DFT results

## orthorhombic Ni3Sb [Pmmn, orthorhombic], uniaxial strain ∥ [001]: -2%
PET-OMAD-S (machine-learned potential) results
volume: 12.4 Å³ per atom
observed: unstrained Ni3Sb (Pmmn): volume = 13.02 Å³/atom (diffraction)

## trigonal ordered In0.75Ga0.25Se0.75S0.25 [P3m1, trigonal], (0001) plane strained biaxially by +2.4%
PBE+D3(BJ) results
volume: 28.2 Å³ per atom

## cubic ordered Sn0.5Si0.5Se2 [F-43m, cubic]
DFT-PBE results
density: 2.006 g/cm³
mean distance to the nearest neighbour: 2.350 Å
lattice constant a: 11.53 Å
mean distance from the Se site to its first shell of neighbours: 2.276 Å

## SrScCu10 [P6/mmm], -3% uniaxial strain along [0001]
DFT-PBE results
mean transverse strain: 0.994 %

## tetragonal Al4AgNi2Ru [P4/mmm, tetragonal]
PET-OMat-S (machine-learned potential) results
volume: 13.5 Å³ per atom

## cubic InScCs2Br6 [Fm-3m, cubic]
DFT-PBE results
lattice constant a: 11.69 Å
density: 3.767 g/cm³
mean distance to the nearest neighbour: 3.013 Å

## orthorhombic ordered Hf0.25Ti0.25Zr0.5S2 [C222, orthorhombic]
MACE-MPA-0 (machine-learned potential) results
energy of formation: -1.34 eV per atom

## tetragonal SnTiPb2O6 [P4mm, tetragonal], (110) plane strained biaxially by +2.4%
DFT-PBEsol results
volume: 13.4 Å³ per atom